How well do first-principles methods describe ZrSe2 (P-3m1)?

Cohesive energy: calculated: PBE 5.17 eV/atom | measured: 5.09 eV per atom (heats of formation)
Lattice constant a: calculated: PBE+D3(BJ) 3.737 Å | measured: 3.76 Å (C6, 298 K, Zr-rich Zr1+xSe2); 3.77 Å (octahedral coordination); 3.79 Å (CdI2 type); 3.771 Å (1T trigonal, powder X-ray diffraction refinement)
Band gap: calculated: r2SCAN 0.32 eV; r2SCAN+rVV10 0.60 eV; PBE+rVV10L 0.22 eV; LDA (VWN) 0.00 eV; HSE06 0.63 eV; HSE06+D3 0.54 eV; LDA 0.00 eV; LAK 0.42 eV; vdW-DF2 0.62 eV; SCAN 0.29 eV; mBJ 0.42 eV; PBE 0.41 eV; PBEsol0 1.21 eV; PBEsol 0.00 eV | measured: 1.2 eV; 1.1 eV (1T); 1.12 eV (single crystal, optical absorption); 1.18 eV
Direct gap: calculated: HSE06 1.65 eV; vdW-DF2 1.06 eV; LAK 1.32 eV; SCAN 1.22 eV; QSGW with the vertex 2.14 eV; r2SCAN 1.23 eV; PBE 1.12 eV; HSE06+D3 1.56 eV; mBJ 1.25 eV; QSGW 1.92 eV; HSE06+SOC 1.50 eV; MS2 1.17 eV; rev-vdW-DF2 1.03 eV; vdW-DF-cx 0.99 eV | measured: 1.61 eV (smallest direct gap)
Density: calculated: PBE+D3(BJ) 5.672 g/cm³; vdW-DF-cx 5.61 g/cm³; HSE06 4.89 g/cm³; HSE06+D3 5.81 g/cm³; PBE 4.81 g/cm³ | measured: 5.47 g/cm³; 5.48 g/cm³ (hexagonal)
Lattice constant c: calculated: PBE+D3(BJ) 6.032 Å | measured: 6.18 Å (CdI2 type); 6.136 Å (1T layered, single crystal, X-ray diffraction)